Calculated properties

[HISS] MoTi in Pmmn, (100) face, slab thickness = 8.9 Å: theoretical band gap = 0.00 eV
[r2SCAN] Pt2YSrP2 in P-3m1, neutral antisite platinum on the yttrium sublattice (PtY), 24-atom simulation cell: mean outward shift of the defect site's first shell of neighbours = -0.050 Å, largest shift of a host atom = 0.168 Å
[PET-MAD-S 1.6 (machine-learned potential)] NbMo2N3 in P6322: formation energy = -0.74 eV per atom
[HISS] Ba4SbTe2Br in I4/mmm (remark: doubtful): mean electron effective mass = 0.37 electron masses
[SevenNet-0 (machine-learned potential)] Co5IrSc6 in Cmmm, (010) face, slab thickness = 13.1 Å: surface energy = 1.55 J/m²
[LDA] ordered Sn0.375Ge0.625 in Cm, antimony replacing tin (SbSn) (site 3 of 3), 1-in-12 replacement: density of states within about 0.4 eV of the Fermi level = 0.164 states/eV per atom
[HSE06] TiRb3Cl6 in R-3: volume = 32.8 Å³ per atom
[HSE06] V2GdO4 in I4_1/amd, lanthanum replacing gadolinium (La_{Gd}), 1-in-4 replacement (remark: not the ground state): substitution energy = 0.26 eV
[PBEsol] CdHgZn2S4 in P-42m, neutral Hg vacancy, 32-atom cell, from the pure elements (remark: doubtful): formation energy = 2.75 eV
[WC] CoVSi in F-43m: theoretical band gap = 0.55 eV
[PBEsol] VAuAg2Se4 in P-42m: hole mass (harmonic mean over directions) = 0.490 m_e, highest zone-centre vibration of the computed cell = 299.3 cm⁻¹
[PBEsol] HfBi2CaO6 in R3, mercury replacing bismuth (HgBi) (site 2 of 2), 1-in-6 replacement: net spin moment of the cell = 1 μB, largest spin moment on one atom = 0.181 μB
[HSE06] CuBS2 in I-42d, Te substituting for B, 1 in 8 (remark: doubtful): theoretical widest gap near the Fermi level = 0.823 eV [experiment: CuBS2 (I-42d): optical gap = 3.61 eV (at an unstated temperature, by diffuse reflectance, on a powder)]
[HSE06] Hf6N2O in P-31m, phosphorus replacing nitrogen (PN), 1-in-6 replacement: substitution energy = 1.93 eV
[HSE06] In3AuSr3Ge2 in P-62m, (10-10) face, slab thickness = 13.0 Å: theoretical band gap = 0.00 eV
[PET-OMat-S (machine-learned potential)] Ir5VNb2 in Amm2: transverse speed of sound in a polycrystal = 2.874 km/s, elastic Debye temperature = 385.6 K
[r2SCAN] 2H-germanium: lattice constant a = 3.997 Å, lattice constant c = 6.603 Å, density = 5.282 g/cm³, mean distance to the nearest neighbour = 2.452 Å, mean distance from Ge to its 4 nearest neighbours = 2.457 Å [experiment: Ge (Fd-3m): density = 5.323 g/cm³ (at STP); Ge (P63/mmc): a = 3.986, c = 6.577 Å (nanostructure, synchrotron X-ray diffraction)]
[HSE06] Li4HF3 in Pm-3m, neutral H vacancy, 32-atom cell, from the pure elements: formation energy = 1.88 eV
[r2SCAN] Hf2CSn in R3m, (11-20) face, slab thickness = 4.9 Å: surface energy = 2.14 J/m²
[LDA] manganese disilicide, (001)-oriented film, ~15 Å thick, outermost Si replaced by Ge: net magnetic moment = 0.11 μB per atom
[PBEsol] Al7PAs6 in R3m, neutral antisite aluminum on the arsenic sublattice (AlAs) (site 5 of 6), 42-atom simulation cell: net spin moment of the cell = 0.023 μB, largest spin moment on one atom = 0.002 μB
[r2SCAN] D022 tantalum trialuminide in I4/mmm, zinc replacing tantalum (ZnTa), 1-in-9 replacement: lattice constant a = 3.859 Å, lattice constant c = 8.441 Å, mean distance from the doped site to its 12 nearest neighbours = 2.825 Å, change in volume per atom = 0.473 %
[rMS-RPBEl] ZnIn2SnO6 in R3, Sb substituting for Sn, 1 in 7 (remark: doubtful: it includes the strain energy of another functional's geometry): substitution energy = 0.91 eV
[HSE06] Pt2S2SeTe in P2/m: density of states within about 0.4 eV of the Fermi level = 0.087 states/eV per atom